Simulation summary

When In₂Na₂GeS₆ (space group No. 9) (on the r2SCAN+rVV10 structure) is calculated with QSGW with the vertex, the computed least direct gap is 4.31 eV. In the lab, it shows a band gap of 3.17 eV (powder, 298 K, UV-vis diffuse reflectance).

We ran r²SCAN on CoTiO3 (space group R-3) and found that its formation energy is -2.47 eV/atom. In experiments on it, the formation enthalpy is -1208 kJ/mol (298 K, Kubaschewski's thermochemical tables).

When CrB-type nickel monoboride is calculated with BEEF-vdW, the formation energy is -0.21 eV/atom. In experiments on it, the formation enthalpy is -46.4 kJ/mol (orthorhombic, 298 K).

When Heusler MnRu₂Si (space group No. 225) is calculated with r2SCANh, the spin moment of Mn is 3.55 μB.

We ran r2SCANh on VAgRb₂S₄ (space group No. 70) and found that its computed least direct gap is 2.39 eV.

We ran revTPSS on UB4 (space group P4/mbm) and found that its spin moment of U is 0.00 μB.

We ran RPBE on perovskite KCuF3 (space group I4/mcm) (remark: the highest polar mode's) and found that its TO phonon at Γ is 463 cm⁻¹.

We ran revPBE+D3 on siderite (FeCO3) (space group R-3c) (remark: D3 may have made this false) and found that its static dielectric constant is 11.7. Measurements on it find a static permittivity of 6.78 (siderite, natural mineral).

We ran vdW-DF2 on V₆BaO₁₁ (space group No. 194) and found that its lattice constant a is 5.938 Å and its lattice constant c is 13.552 Å.

We ran AM05 on half-Heusler BiPdLa and found that its volume is 26.7 Å³/atom.

When GdRh2 (space group Fd-3m) is calculated with r2SCAN+D3, the lattice constant a is 7.483 Å. In the lab, it shows a = 7.514 Å (MgCu2 type, Gd-rich sample).

When monoclinic magnesium tungstate is calculated with revPBE, the volume is 11.6 Å³/atom. Measurements on it find a volume of 10.98 Å³/atom (diffraction).

When chalcopyrite copper gallium diselenide is calculated with OFR2, the bulk modulus is 72 GPa. When it is measured, the bulk modulus is 71 GPa (chalcopyrite).

We ran optB86b-vdW on RbTbSe2 (space group R-3m) and found that its formation energy is -1.80 eV/atom.

We ran r²SCAN on CrS (space group C2/c) and found that its spin moment of Cr is 3.32 μB. In the lab, it shows an ordered moment of 3.4 μB (monoclinic, for Cr, neutron diffraction).

When LaAl (space group Cmcm) is calculated with B3LYP, the lattice constant a is 9.584 Å, the lattice constant b is 7.861 Å and the lattice constant c is 5.885 Å.

When L21 AlTaNi₂ is calculated with r2SCAN-L, the volume is 13.2 Å³/atom.

When LiCaAlF₆ (LiCAF) (space group No. 163) is calculated with r2SCAN0, the lattice constant a is 4.956 Å and the lattice constant c is 9.633 Å. As measured, it has a = 5, c = 9.65 Å (single crystal).

When ZnCr2O4 (space group Fd-3m) (on the r2SCAN+U structure) is calculated with r2SCAN+U with independent particles and G0W0's gap, at 589 nm, the refractive index is 2.18 and the birefringence is 0.00766.

We ran B3LYP on β-strontium cyanamide and found that its lattice constant a is 4.014 Å and its lattice constant c is 15.177 Å. Experimentally, it has a = 3.973, c = 15.028 Å (293 K, diffraction).

We ran revTPSS on Ba₂YCu₄O₈ (Y-124) (space group No. 65) and found that its spin moment of Cu is 0.00 μB.

We ran HSE06+D3 on HfB2O5 (space group P21/c) and found that its computed band gap is 6.32 eV.

We ran HSE06 on KYTe₂O₆ (space group No. 62) and found that its computed band gap is 4.42 eV.

We ran revPBE on Re₃B (space group No. 63) (remark: from a calculation that gave no moduli) and found that its elastic constant C11 is 573 GPa, its elastic constant C12 is 257 GPa, its elastic constant C13 is 253 GPa, its elastic constant C33 is 531 GPa, its elastic constant C44 is -46.6 GPa and its elastic constant C66 is 227 GPa.

We ran MS2 on Cr3Si-type V₃Ge and found that its bulk modulus is 198 GPa. When it is measured, the bulk modulus is 170 GPa (300 K).

When ZnCs₂Ge₃S₈ (space group No. 14) is calculated with PBEsol (remark: it relaxed far from the starting structure), the lattice constant a is 7.233 Å, the lattice constant b is 16.845 Å, the lattice constant c is 15.108 Å and the cell angle β is 122.50 degrees.

When hexagonal close-packed zinc is calculated with revTPSS, the elastic constant C33 is 90.3 GPa, the elastic constant C44 is 46.7 GPa and the elastic constant C66 is 61.2 GPa. As measured, it has a C33 of 61 GPa (hcp, single crystal, 298 K), a C44 of 38.3 GPa (hcp, single crystal, 298 K) and a C66 of 67 GPa (hcp, single crystal).

When SnCdNa₂S₄ (space group No. 5) is calculated with B3LYP, the formation energy is -0.97 eV/atom.

We ran LAK on orthorhombic platinum silicide and found that its volume is 15.4 Å³/atom. Experimentally, it has a volume of 14.95 Å³/atom (diffraction).

When CuN₃ (copper(I) azide) (space group No. 88) is calculated with HSE06+D3, the formation energy is 0.66 eV/atom. Experiment gives CuN3 (I41/a) a formation enthalpy of 66.7 kcal/mol (298 K).

We ran r2SCANh on zircon-type lutetium orthovanadate and found that its lattice constant a is 7.008 Å and its lattice constant c is 6.205 Å. In experiments on it, a = 7.026, c = 6.231 Å (zircon).

When Mn₃B₄ (space group No. 71) is calculated with BLYP, the spin moment of Mn is 1.76 μB. Measurements on it find an ordered moment of 2.92 μB (powder, for Mn, Mn at 2(c) site, neutron diffraction).